Computed values

rock-salt HoBi, +1.5% shear, axes [110] and [001] | GGA-PBEsol | avg. NN distance rNN: 3.140 angstrom | min. Bi–1NN distance: 3.140 angstrom | maximum first-shell Bi–neighbour separation r_max: 3.140 angstrom
ThAu (Cmcm), +0.5% biaxial strain in the (001) plane | r²SCAN | cell parameter a: 3.887 angstrom | cell length b: 11.83 angstrom | cell parameter along the c axis: 4.556 angstrom | density ρ: 13.60 g/cm³ | avg. NN distance rNN: 3.015 angstrom | min. Au–1NN distance: 2.919 angstrom
CaS₃ (Pmm2), at 1 GPa | GGA-PBE (remark: doubtful) | electronic DOS in a window of about ±0.2 eV centered on the Fermi energy: 0.164 states/eV per atom
1T-VS₂, lattice fixed to that of TaS₂ | LDA (remark: doubtful) | electronic DOS in a window of about ±0.2 eV centered on the Fermi energy: 0.706 states/eV per atom | spin polarization ratio near the Fermi energy: 7.75 %
GaAlBi₂ (R3m) | r²SCAN (remark: doubtful) | electronic DOS in a window of about ±0.2 eV centered on the Fermi energy: 0.018 states/eV per atom
Pd₃Ni₄ (R3̄m), magnetic moments reversed on every other (112̄0) plane | GGA-PBEsol | atomic volume: 12.4 Å3/atom
MgScGaO4 (R3m), +4.5% uniaxial strain along [0001], other dimensions held | TPSS (remark: doubtful) | hole conductivity effective mass (directional harmonic mean): 2.653 m_0
PtNiTe₂ (R3m) | optB88-vdW | ΔHf: -0.22 eV per atom
InGa₃Te₄ (P3m1) | PBE+D3(BJ) (remark: doubtful: the gap is so narrow that the bands may be inverted) | CBM effective mass: 0.32 m_0
MoSiC₂ (P3m1) | GGA-PBE | atomic volume: 11.7 Å3/atom
filled skutterudite CeRu₄P₁₂ | PET-OMat-S (machine-learned potential) | atomic volume: 15.5 Å3/atom
TaO₂F (P4₂/mmc), -2.4% biaxial (100) strain at constant perpendicular cell length | GGA-PBEsol | computed lowest direct bandgap: 2.521 eV [experimental value: unstrained TaO2F (Pm-3m): optical gap = 4.1 eV (powder, diffuse reflectance)]
TaSe₂, 2D sheet | GGA-PBE | electronic DOS in a window of about ±0.2 eV centered on the Fermi energy: 0.597 states/eV per atom
InCu7O4 (C2/m), -2% biaxial strain in the (100) plane | MACE-MPA-0 (machine-learned potential) | strain energy Es: 1.304 meV per atom | mean in-plane stress σ∥ (positive = tensile): -0.626 GPa
GeSSe (P3m1) | rev-vdW-DF2 (remark: without LO-TO splitting) | ω_max(Γ): 336 cm^-1
Se₃Cl₂ (P2₁/c), uniaxial strain ∥ [100]: +2.4%, transverse dimensions constant | PBE+D3(BJ) | strain energy Es: 0.868 meV per atom | uniaxial normal stress (compression negative): 0.484 GPa
fcc In | GGA-PBE (remark: doubtful) | ⟨vF⟩: 13.65 10⁵ m/s
HgTlTe (Pnma) | GGA-PBEsol | atomic volume: 28.9 Å3/atom
AlBN₂ (Cm), +1.6% biaxial (100) strain at constant perpendicular cell length | GGA-PBEsol | avg. NN distance rNN: 1.604 angstrom | min. B–1NN distance: 1.511 angstrom | maximum first-shell B–neighbour separation r_max: 1.532 angstrom
WReS₄ (P6̄m2) | rev-vdW-DF2 | ΔHf: -0.67 eV per atom
GaInAsSb (Pmm2) | GGA-PBEsol | atomic volume: 28.4 Å3/atom
InGa₂P₃ (P3m1), +1.5% biaxial (0001) strain at constant perpendicular cell length | GGA-PBEsol (remark: doubtful) | one-third of the trace of the high-frequency dielectric tensor: 11.62 | n∞ (orientational average): 3.409
tetragonal BaTiO₃ | GGA-PBE | computed lowest direct bandgap: 2.168 eV [experimental value: smallest direct gap = 3.13 eV (tetragonal, single crystal, 298 K, from k^2 extrapolation, optical absorption edge)]
Y3AlN4 (Pm) | r2SCAN+D3(BJ) | atomic volume: 15.5 Å3/atom
TiSn₂S₂Se₄ (P3m1), +1% [112̄0] uniaxial strain | LDA | strain energy Es: 0.786 meV per atom | uniaxial normal stress (compression negative): 1.103 GPa
HfNbN₂ (Imma), at 5 GPa | GGA-PBEsol | computed Eg: 0.00 eV
RbSn₂AsBr₂ (P6̄m2), +0.75% shear, axes [11̄00] and [112̄0] | GGA-PBEsol | computed Eg: 0.00 eV
Hf₂ZrTi₂N₅ (Imm2), +3% biaxial (001) strain at constant perpendicular cell length | vdW-DF-cx | electronic DOS in a window of about ±0.2 eV centered on the Fermi energy: 0.391 states/eV per atom | strain energy Es: 36.98 meV per atom | mean in-plane stress σ∥ (positive = tensile): 16.80 GPa
zb-CrSb | GGA-PBEsol | atomic volume: 27.4 Å3/atom [experimental value: CrSb (P63/mmc): volume = 19.88 Å³/atom (diffraction)]
AlCl₃, 2D sheet, isotropic in-plane strain of +1% | HSE06@PBE | E_vac − E_CBM: 1.84 eV
Ni₃Sn₂Bi₂ (Cm), +3% [100] uniaxial strain | PET-OMat-S (machine-learned potential) | atomic volume: 20.0 Å3/atom
Ga₄P₃As (Amm2), at 6 GPa | GGA-PBE | cell parameter a: 3.845 angstrom | cell length b: 7.689 angstrom | cell parameter along the c axis: 10.86 angstrom | density ρ: 4.620 g/cm³ | avg. NN distance rNN: 2.341 angstrom | min. As–1NN distance: 2.388 angstrom